Calculated properties

* cubic CsCdCl3 (Pm-3m): PBEsol cell volume per atom 28.3 Å^3/atom; vs lab value: volume = 28.12 Å³/atom (diffraction)
* Mn2AlP (P2_1): LAK D(E) averaged from about 0.2 eV below to about 0.2 eV above EF 0.382 states/eV per atom, degree of spin polarisation around EF -44.64 %, largest atomic spin magnetic moment 2.466 Bohr magnetons
* Pt4NiAl3 (P3m1): PBEsol mass density 13.42 g/cm^3, average distance from each atom to its closest neighbor 2.525 angstrom, lattice parameter along the a axis 2.854 angstrom, cell length c 16.15 angstrom, average nearest-neighbor distance at the 12-coordinate Ni site 2.700 angstrom
* tungsten dioxide, two-dimensional crystal: PBEsol conduction band minimum below the vacuum level 4.96 eV
* shandite Co3Sn2S2, -1% (0001) biaxial strain: PBE largest atomic spin magnetic moment 0.353 Bohr magnetons, energy relative to the unstrained structure 2.178 meV atom⁻¹, mean biaxial stress (tension positive) -2.150 GPa; vs lab value: unstrained Co3Sn2S2 (rhombohedral shandite, R-3m): ordered moment = 0.3 μB (for Co, earlier transport measurements as cited)
* ScAlO3 (R-3): LDA theoretical bandgap 4.45 eV
* Na2LiSbO4 (P-6m2), +1% (0001) biaxial strain: MACE-MPA-0 (machine-learned potential) (remark: without LO-TO splitting) maximum zone-center phonon frequency (no LO-TO splitting) 782 cm-1
* InSc3O6 (R3): PBEsol cell volume per atom 11.8 Å^3/atom
* ordered Ge1.5Si1.5N4 (R-3m), ε = +2.4% along [0001], all other strain components zero: PBEsol theoretical bandgap 2.28 eV
* ordered W0.5Mo0.5Se0.5S0.5Te (P3m1), +4.5% biaxial strain in (0001), no Poisson relaxation: rev-vdW-DF2 average distance from each atom to its closest neighbor 2.608 angstrom, min. Mo–1NN distance 2.486 angstrom, first-shell Mo bond distance (max.) 2.753 angstrom
* NiAs-type nickel(II) telluride (P6_3/mmc), ε = -3% along [0001], all other strain components zero: LDA D(E) averaged from about 0.2 eV below to about 0.2 eV above EF 0.584 states/eV per atom, energy relative to the unstrained structure 9.403 meV atom⁻¹, uniaxial stress (tension positive) -5.967 GPa
* SrSnO3 (P63mc): MACE-MPA-0 (machine-learned potential) cell volume per atom 17.3 Å^3/atom; vs lab value: SrSnO3 (Pnma): volume = 13.07 Å³/atom (diffraction)
* LiMn2S4 (Fd-3m): PBE (remark: doubtful) D(E) averaged from about 0.4 eV below to about 0.4 eV above EF 0.489 states/eV per atom, degree of spin polarisation around EF -66.64 %
* wurtzite boron phosphide (P6_3mc): GW (G0W0 from LDA) theoretical bandgap 1.90 eV; vs lab value: BP (zinc blende, F-43m): band gap = 2.0 eV
* CdZnSnO4 (Pmma), uniaxial strain ∥ [001]: -1.5%: PBEsol first-shell Sn bond distance (max.) 2.152 angstrom, average strain perpendicular to the loading direction 0.548 %
* ZrTi5 (P-6m2), +1% uniaxial strain along [11-20]: EAM (force field) cell volume per atom 18.8 Å^3/atom